Simulation summary

r2SCAN predicts that V2P [P-62m] has a volume of 12.5 Å³ per atom.
r2SCAN predicts that Cu2ErGe2 [I4/mmm] has a volume of 16.4 Å³ per atom.
r2SCAN gives Zr3Ag4 [I4/mmm] a volume of 19.5 Å³ per atom.
r²SCAN+U+rVV10 gives FeYTlCl6 [C2] a volume of 29.1 Å³ per atom.
r2SCAN gives AuTi6Sb [Pm-3] a volume of 17.0 Å³ per atom.
r2SCAN predicts that Os2HgF11 [C2/m] has a volume of 16.5 Å³ per atom.
r2SCAN gives Sr [P63/mmc] a volume of 56.8 Å³ per atom. Experiment gives Sr (Fm-3m) a volume of 56.32 Å³/atom (diffraction).
r2SCAN predicts that FeMg3Y4 [P4/mmm] has a volume of 26.1 Å³ per atom.
r²SCAN+rVV10 predicts that Tl2CeP2S7 [P21/c] has a volume of 25.1 Å³ per atom. In the lab, it shows a volume of 25.06 Å³/atom (175 K, diffraction).
r2SCAN predicts that CrMoW6 [Cmmm] has a volume of 15.4 Å³ per atom.
r2SCAN gives Cr2Pt9Ga [P4/mmm] a volume of 14.8 Å³ per atom.
r²SCAN+rVV10 gives PaMnBa2S5 [Cmc21] a volume of 26.5 Å³ per atom.
r²SCAN+rVV10 predicts that ThCuTlSe3 [Cmcm] has a volume of 26.9 Å³ per atom. Experimentally, ThCuTlSe3 (Cmcm) has a volume of 26.79 Å³/atom (100 K, diffraction).
r2SCAN gives K3Er2TmO6 [C2/m] a volume of 15.5 Å³ per atom.
r²SCAN+rVV10 gives K5Rb4As3 [C2/m] a volume of 41.3 Å³ per atom.
r²SCAN+rVV10 gives AuBaI6 [P-1] a volume of 40.4 Å³ per atom.
r2SCAN gives Pt2KF11 [Ibam] a volume of 17.1 Å³ per atom.
r2SCAN predicts that Ga3Au8La3 [C2/m] has a volume of 21.1 Å³ per atom.
r²SCAN+rVV10 gives C17H14AgClN2O5 [P21/m] a volume of 10.5 Å³ per atom.
r²SCAN+rVV10 gives La4ZnSe2S [P2/m] a volume of 27.9 Å³ per atom.
r²SCAN+rVV10 predicts that La3CaN [Pm-3m] has a volume of 29.3 Å³ per atom.
r2SCAN gives Be22Tc [Fd-3m] a volume of 8.2 Å³ per atom.
r2SCAN gives TlLi2 [Cmcm] a volume of 18.9 Å³ per atom.
r2SCAN gives BiSn3Ir4Sr2 [P-4m2] a volume of 22.7 Å³ per atom.